Calculated properties

- NbCuO3 [#12]: r2SCAN (remark: doubtful) ε(0) 18.3
- In3AlPd2 [#224]: LDA formation energy -0.45 eV atom⁻¹
- ZrBaO3 [#140]: PBEsol orientationally averaged electronic relative permittivity εr,∞ 4.942, isotropically averaged refractive index n(λ → ∞) 2.223, birefringence Δn (ne − no) 0.011 [lab value: ZrBaO3 (Pm-3m): electronic permittivity = 4]
- LuBaO6I [#149]: LDA (remark: doubtful: it includes the strain energy of another functional's geometry) formation energy -2.34 eV atom⁻¹
- N2O [Pnma]: GW (G0W0@PBEsol) computed VBM–CBM gap 10.68 eV
- MgCl2 [#136]: PBEsol volume 21.5 Å³/atom [lab value: MgCl2 (P-3m1): volume = 22.68 Å³/atom (diffraction)]
- Lu3C2 [#164]: MACE-MPA-0 (machine-learned potential) elastic stiffness constant C44 22.17 GPa, VRH Poisson's ratio 0.307, polycrystalline longitudinal elastic wave velocity vl 3.823 km/s, shear sound speed (polycrystalline) 2.018 km/s, Debye temperature from elastic wave velocities 250.7 K
- w-BAs, at 16 GPa: HSE06+BSE RI at 589 nm (incl. excitons) 3.245 [lab value: BAs (zincblende, F-43m) at ambient pressure: refractive index = 3.04 (at 908 nm)]
- RuTi3 [#123]: r2SCAN+SOC mean density of states in a window of roughly ±0.2 eV centred on EF 1.182 states/eV per atom, ΔE relative to Immm 46.36 meV per atom
- Ta2CSi [#31]: PBEsol (remark: without LO-TO splitting) highest-frequency Γ mode without LO–TO splitting 750 1/cm
- SnCaLa2O6 [#148]: HSE06 computed VBM–CBM gap 5.79 eV
- Nb2CuGe [P4/mmm]: PBEsol (remark: without LO-TO splitting) highest-frequency Γ mode without LO–TO splitting 277 1/cm
- GaAgSc [#44]: LDA volume 17.4 Å³/atom
- Ni5SiAs [#123]: PBEsol (remark: without LO-TO splitting) highest-frequency Γ mode without LO–TO splitting 329 1/cm
- NaO [P-6m2]: r2SCAN+D3(BJ)-ATM highest Gamma-point phonon wavenumber of the calculated cell 778.9 1/cm
- AlGa2ZnBa [#119], +1% [001] uniaxial strain: r2SCAN cell length a 4.438 Å, unit-cell edge length c 11.26 Å, ρ 5.528 g/cm³, average nearest-neighbour interatomic distance 2.811 Å, distance from aluminum to the closest atom in its first coordination shell 2.660 Å, maximum first-shell Al–neighbour separation r_max 2.660 Å